First-principles data

According to DFT (r2SCAN), RbMoSO6 (space group P312, #149) has a volume of 14.7 Å³/atom.
At the MS-B86bl level, Ga5AlN6 (gallium aluminum nitride) (space group Cmmm, #65) (+2% biaxial strain in the (001) plane) shows a volume of 9.6 Å³/atom.
According to DFT (r2SCAN), ordered ZnS0.5Se0.5 (space group I-42d, #122) (-0.5% biaxial strain in the (110) plane) has a volume of 21.0 Å³/atom.
In experiments on unstrained Mo (Im-3m), the volume is 15.59 Å³/atom (diffraction). According to PET-MAD-S 1.6 (machine-learned potential), Mo (space group Im-3m, #229) (+1.5% uniaxial strain along [001]) has a volume of 15.9 Å³/atom.
At the PET-OMat-S (machine-learned potential) level, the Mg-Zr-Ir-Cu compound MgZrIrCu (space group F-43m, #216) shows a volume of 16.5 Å³/atom.
At the MS0 level, B2NAs (space group R3m) shows a volume of 9.8 Å³/atom.
According to PET-OMat-S+D3(BJ) (machine-learned potential), Te2AsPI2 (space group Pm) has a volume of 30.5 Å³/atom.
According to HSE03, SrPt2SiAl (space group I-4m2, #119) has a volume of 19.4 Å³/atom.
At the DFT (r2SCAN) level, BaTiF6 (barium titanium fluoride) (space group Cmme, #67) shows a volume of 13.8 Å³/atom.
Experiment gives BaN2 (C2/c) a volume of 18.37 Å³/atom (295 K, diffraction). At the DFT (r2SCAN) level, BaN2 (barium nitride) (space group I4/mmm, #139) shows a volume of 18.4 Å³/atom.
At the hybrid DFT (HSE06) level, the Y-Au-Tl compound YAu2Tl (space group Fm-3m, #225) shows a volume of 21.7 Å³/atom.
Measurements on RuSn2 (I4/mcm) find a volume of 19.37 Å³/atom (diffraction). According to DFT (PBEsol), the Ru-Sn compound RuSn2 (space group I4/mcm, #140) has a volume of 19.2 Å³/atom.
According to hybrid DFT (HSE06), ordered AgFeSe0.5Te1.5 (space group C2, #5) (remark: not the ground state) has a volume of 29.0 Å³/atom.
At the DFT (PBEsol) level, GePbS4 (space group I-4) shows a volume of 26.1 Å³/atom.
According to HISS, SrTiSi2O7 (space group Cmcm, #63) (+0.75% uniaxial strain along [001]) has a volume of 12.4 Å³/atom.
Measurements on unstrained Li2S (Fm-3m) find a volume of 15.62 Å³/atom (diffraction). According to PET-OMat-S (machine-learned potential), anticotunnite Li2S (-1% biaxial strain in the (100) plane) has a volume of 14.2 Å³/atom.
According to DFT (PBEsol), ordered In0.8Ga0.2P0.2As0.8 (space group R3m, #160) has a volume of 26.5 Å³/atom.
At the r²SCAN+D3(BJ) level, 3R-MoSe2 (+0.5% uniaxial strain along [1-100]) shows a volume of 20.5 Å³/atom.
Experimentally, BN (F-43m) has a volume of 5.91 Å³/atom (diffraction). According to hybrid DFT (HSE06), cubic BN has a volume of 5.8 Å³/atom.
According to MACE-MPA-0 (machine-learned potential), HgAlSBr (space group Cm, #8) (remark: doubtful: it relaxed to a cell whose proportions differ from the given one's by over 8%) has a volume of 32.7 Å³/atom.
As measured, CsSnCl3 (Pm-3m) has a volume of 33.35 Å³/atom (diffraction). At the SCAN+rVV10 level, CsSnCl3 (cesium tin chloride) (space group I4/mcm, #140) shows a volume of 33.2 Å³/atom.
As measured, InVO4 (Cmcm) has a volume of 13.53 Å³/atom (diffraction). According to PBEsol+U, InVO4 (indium vanadium oxide) (space group I41/a, #88) has a volume of 11.1 Å³/atom.
According to PBEsol+D3(BJ), CsAuO2 (space group C2/m) (remark: doubtful: it relaxed to a cell whose proportions differ from the given one's by over 8%) has a volume of 18.9 Å³/atom.
According to DFT (LDA), AgInSb (silver indium antimonide) (space group Ima2, #46) has a volume of 22.4 Å³/atom.
According to PET-OMat-S (machine-learned potential), Ga3BSb4 (space group R3m) has a volume of 27.0 Å³/atom.
According to MS-PBEl, NaLiZrF6 (space group P312) has a volume of 14.2 Å³/atom.
At the DFT (PBEsol) level, CaAl2GaSi (calcium aluminum gallium silicide) (space group I4mm, #107) shows a volume of 19.0 Å³/atom.
At the optPBE-vdW level, PtTe5 (platinum telluride) (space group Cmmm, #65) (at 4.5 GPa) shows a volume of 28.2 Å³/atom.
According to r²SCAN+SOC, LaY3In4S12 (lanthanum yttrium indium sulfide) (space group Pm, #6) has a volume of 22.5 Å³/atom.
According to hybrid DFT (HSE06), the Mg-Ta-Rh compound MgTaRh2 (space group P4/mmm, #123) (remark: doubtful: it relaxed to a cell whose proportions differ from the given one's by over 8%) has a volume of 15.5 Å³/atom.
In experiments on MgCuSb (F-43m), the volume is 19.55 Å³/atom (diffraction). At the DFT (LDA) level, half-Heusler MgCuSb (space group F-43m, #216) shows a volume of 19.0 Å³/atom.
At the DFT (PBEsol) level, Sr2AuSb (space group Fm-3m) shows a volume of 29.3 Å³/atom.